Simulation summary

Crystal; Space group; System; experiment; Functional; Result
MnB4; P21/c; -; -; PBEsol; net magnetic moment 0.0 μB/atom
V4O7; P-1; -; a = 5.504 Å (four-circle X-ray diffraction, on the paper's own axes); B3LYP; "lattice constant a 5.569 Å; lattice constant b 6.894 Å; lattice constant c 7.020 Å; cell angle α 63.45 degrees; cell angle β 71.38 degrees; cell angle γ 76.33 degrees"
Mg2GeSe4; Pnma; -; -; r2SCAN; volume 24 Å³/atom
Mo3Sb7; Im-3m; -; -; OFR2; volume 22 Å³/atom
SrMgF4; P21; -; -; r2SCAN; cohesive energy 5.19 eV per atom
Li2GeO3; Cmc21; -; -; HSE06; highest phonon at Γ with LO-TO splitting 912 cm⁻¹
rocksalt CaTe; -; geometry: r2SCAN-rVV10; -; PBE0; calculated least direct gap 4.19 eV
cubic perovskite SrGeO₃; -; -; -; MS2; "isotropic shear modulus 130 GPa; isotropic Young's modulus 315 GPa; isotropic Poisson's ratio 0.210; elastic constant C11 311 GPa; elastic constant C12 117 GPa; elastic constant C13 117 GPa"